Calculated properties

LDA run on GaCuPdIr (space group F-43m), at 2.5 GPa finished: average volume per atom = 13 Å^3/atom
PBEsol run on Sr2BiInS5 (space group Cmc21) finished: average volume per atom = 24 Å^3/atom
mBEEF run on CuAlS2 (copper aluminum disulfide) (space group P6_3/mmc) finished: average volume per atom = 19 Å^3/atom [experiment: CuAlS2 (I-42d): volume 18.57 Å³/atom (diffraction)]
PBEsol run on ZnBe3Se4 (space group P-43m) finished: average volume per atom = 18 Å^3/atom
GAM run on Sn4PbSeTe4 (space group Cm) (remark: doubtful: it relaxed to a cell whose proportions differ from the given one's by over 8%) finished: average volume per atom = 39 Å^3/atom
PBEsol run on WSe3 (tungsten triselenide) (space group Im-3), -1% biaxial strain in the (001) plane finished: average volume per atom = 21 Å^3/atom
optB88-vdW run on AgPd (space group P-6m2) finished: average volume per atom = 16 Å^3/atom
r2SCAN+rVV10 run on Cu2CdSnSSe3 (space group Cm), +2% uniaxial strain along [010] finished: average volume per atom = 23 Å^3/atom
PBEsol+D3(BJ) run on ZnCd2SeTe2 (space group Cmc2_1) finished: average volume per atom = 29 Å^3/atom
rVV10 run on TiZrSe4 (space group P2/m) finished: average volume per atom = 24 Å^3/atom [experiment: volume 23.13 Å³/atom (diffraction)]
r2SCAN run on SrHOI (space group P63mc), -1% biaxial strain in the (0001) plane finished: average volume per atom = 22 Å^3/atom
r2SCAN run on InHgF5 (space group Cmcm) finished: average volume per atom = 14 Å^3/atom
PBEsol run on CaAuAs (space group Cmcm) finished: average volume per atom = 22 Å^3/atom
PET-OMAD-S (machine-learned potential) run on Y2O2Te (space group I4/mmm), -1.6% biaxial strain in the (110) plane finished: average volume per atom = 18 Å^3/atom
LDA run on Y4AsBiSb2 (space group Cmmm) finished: average volume per atom = 27 Å^3/atom
PBEsol+U run on LaCuSi (space group P63/mmc) finished: average volume per atom = 21 Å^3/atom [experiment: volume 21.41 Å³/atom (diffraction)]